{"formula": "NaLiFe₂F₆", "sg": "Amm2, no. 38", "case": "+1% uniaxial strain along [001]", "xc": "PET-OMat-S (machine-learned potential)", "remark": "doubtful: it relaxed to a cell whose proportions differ from the given one's by over 8%", "strain energy E_s [meV atom⁻¹]": 0.243, "σ_uniaxial (tensile > 0) [GPa]": 0.667}
{"formula": "Sc₃Zn₂CdGa₃O₁₂", "sg": "Cm, no. 8", "case": "-3% uniaxial strain along [010], other dimensions held", "xc": "DFT (PBEsol)", "mean NN distance [Å]": 1.959, "distance from zinc to the closest atom in its first coordination shell [Å]": 1.921, "d_max from Zn to its first coordination shell [Å]": 1.958}
{"formula": "CaCeZr2O7", "sg": "Imma", "xc": "DFT (PBE)", "harmonic mean of the directional hole effective masses [m_e]": 1.537}
{"formula": "wurtzite GaSb", "sg": "P6₃mc, no. 186", "xc": "PBEsol+D3(BJ)", "lowest optical phonon frequency at Γ (imaginary shown as negative) [cm⁻¹]": 32.01}
{"formula": "PdNi₃GeSi₃", "sg": "Pm, no. 6", "xc": "r²SCAN+rVV10", "density of states N(E) averaged over approximately E_F ± 0.2 eV [states/eV per atom]": 0.304}
{"formula": "Pb₃ZrTi₂O₉", "sg": "P4mm, no. 99", "case": "-0.75% biaxial strain in the (001) plane", "xc": "DFT (PBE)", "lattice parameter along the a axis [Å]": 3.894, "c-axis lattice parameter [Å]": 14.29, "crystal density [g/cm³]": 7.299, "mean NN distance [Å]": 2.034, "distance from zirconium to the closest atom in its first coordination shell [Å]": 1.932, "d_max from Zr to its first coordination shell [Å]": 2.070}
{"formula": "SiGe", "sg": "P-3m1", "xc": "GFN1-xTB (tight binding)", "V/N [Å³ per atom]": 23.0}
{"formula": "MoSe₃", "sg": "P2₁/m, no. 11", "xc": "DFT-LDA", "remark": "without LO-TO splitting", "ω_max(Γ) [cm⁻¹]": 369}
{"formula": "WMo₂N₃", "sg": "P-3m1, no. 164", "case": "+1.6% biaxial strain in the (0001) plane, other dimensions held", "xc": "vdW-DF-cx", "density of states N(E) averaged over approximately E_F ± 0.4 eV [states/eV per atom]": 0.478}
{"formula": "SmS", "sg": "Fm-3m, no. 225", "case": "-2% uniaxial strain along [110]", "xc": "DFT (PBEsol)", "crystal density [g/cm³]": 6.647, "mean NN distance [Å]": 2.831, "distance from samarium to the closest atom in its first coordination shell [Å]": 2.831, "d_max from Sm to its first coordination shell [Å]": 2.845, "strain averaged over the two transverse directions [%]": 0.535, "lab value": "unstrained SmS (NaCl type, Fm-3m): density 5.717 g/cm³ (powder, 301 K, X-ray diffraction)"}
{"formula": "BiAlPAs", "sg": "P3m1, no. 156", "xc": "PET-OMat-S (machine-learned potential)", "remark": "without LO-TO splitting", "ω_max(Γ) [cm⁻¹]": 423}
{"formula": "Sc3In2N5", "sg": "I4/mmm", "case": "+3% biaxial strain in the (001) plane, other dimensions held", "xc": "DFT (PBEsol)", "strain energy E_s [meV atom⁻¹]": 27.30, "average in-plane stress (tensile positive) [GPa]": 11.69}
{"formula": "In₂Te₅", "sg": "I4/m, no. 87", "xc": "DFT (PBEsol)", "remark": "doubtful", "ε(0)": 24.6}
{"formula": "KAg₂AsO₄", "sg": "I-42m, no. 121", "xc": "r2SCAN meta-GGA", "V/N [Å³ per atom]": 15.3, "lab value": "volume 15.42 Å³/atom (293 K, diffraction)"}
{"formula": "AlCu", "sg": "P6₃/mmc, no. 194", "xc": "DFT (PBE)", "V/N [Å³ per atom]": 15.6, "lab value": "AlCu (C2/m): volume 14.03 Å³/atom (diffraction)"}
{"formula": "Sr2AlTaO6", "sg": "P4/mmm", "xc": "HSE06@PBE", "calculated direct gap E_g,dir [eV]": 3.593}
{"formula": "rhombohedral Sb", "xc": "vdW-DF-C09", "V/N [Å³ per atom]": 30.5, "lab value": "volume 30.14 Å³/atom (diffraction)"}
{"formula": "BiTeCl", "sg": "P63mc", "case": "+1.6% biaxial strain in the (0001) plane", "xc": "r²SCAN+D3(BJ)", "V/N [Å³ per atom]": 33.3}
{"formula": "MoSTe", "case": "atomically thin sheet, +3% biaxial strain in its plane", "xc": "DFT (PBE)", "remark": "doubtful", "electron affinity (EA) [eV]": 3.77}
{"formula": "BaPbZr₂O₆", "sg": "Amm2, no. 38", "xc": "HSE06@PBE", "calculated direct gap E_g,dir [eV]": 5.162}
{"formula": "CrZnSe₂", "sg": "P3m1, no. 156", "xc": "PET-OMat-S (machine-learned potential)", "incompressibility [GPa]": 54}
{"formula": "B1 VC", "case": "-1% biaxial strain in the (001) plane", "xc": "GFN1-xTB (tight binding)", "strain energy E_s [meV atom⁻¹]": 1.803, "average in-plane stress (tensile positive) [GPa]": -4.667}
{"formula": "Mn₂SbBr", "sg": "R3m, no. 160", "xc": "rev-vdW-DF2", "V/N [Å³ per atom]": 22.5}
{"formula": "WMo₃Te₈", "sg": "Pm, no. 6", "case": "at 8 GPa", "xc": "PBE+D3(BJ)", "lattice parameter along the a axis [Å]": 6.183, "lattice constant b [Å]": 3.380, "c-axis lattice parameter [Å]": 12.56, "crystal density [g/cm³]": 9.494, "mean NN distance [Å]": 2.688, "distance from tungsten to the closest atom in its first coordination shell [Å]": 2.672}
{"formula": "HfAu₂", "sg": "I4/mmm, no. 139", "xc": "DFT (PBEsol)", "crystal density [g/cm³]": 17.74, "mean NN distance [Å]": 2.870, "lattice parameter along the a axis [Å]": 3.519, "c-axis lattice parameter [Å]": 8.651, "⟨d_NN⟩ (Hf site, 10-fold coordination) [Å]": 2.879, "lab value": "a = 3.527, c = 8.663 Å (MoSi2 type)"}
{"formula": "Ge₃P₄", "sg": "P31c, no. 159", "xc": "MACE-MPA-0 (machine-learned potential)", "lowest optical phonon frequency at Γ (imaginary shown as negative) [cm⁻¹]": 45.66}
{"formula": "Ta₂NbCo₉", "sg": "R3m, no. 160", "xc": "WC", "density of states N(E) averaged over approximately E_F ± 0.4 eV [states/eV per atom]": 1.081}
{"formula": "TiIrO₄", "sg": "Cmmm, no. 65", "case": "+2% uniaxial strain along [001], other dimensions held", "xc": "DFT (PBEsol)", "density of states N(E) averaged over approximately E_F ± 0.2 eV [states/eV per atom]": 0.381, "strain energy E_s [meV atom⁻¹]": 6.848, "σ_uniaxial (tensile > 0) [GPa]": 10.25}
{"formula": "KInTi₂O₆", "sg": "I-42m, no. 121", "case": "at 4 GPa", "xc": "PW91", "V/N [Å³ per atom]": 11.4}
{"formula": "CrVS4", "sg": "P-6m2", "case": "+1.5% biaxial strain in the (0001) plane", "xc": "PBE+D3(BJ)", "density of states N(E) averaged over approximately E_F ± 0.2 eV [states/eV per atom]": 0.344, "spin polarisation in the vicinity of the Fermi level [%]": -31.68, "maximum local spin moment [μ_B]": 0.632, "strain energy E_s [meV atom⁻¹]": 4.618, "average in-plane stress (tensile positive) [GPa]": 3.352}
{"formula": "RuCo₅Ni", "sg": "Cm, no. 8", "case": "+2.4% uniaxial strain along [010]", "xc": "DFT (PBE)", "net magnetic moment μ [μB/atom]": 1.25}
{"formula": "Hf₃Zr₂S₁₀", "case": "atomically thin sheet, +1.5% uniaxial strain along a shortest lattice vector", "xc": "r2SCAN meta-GGA", "ionization potential [eV]": 6.75}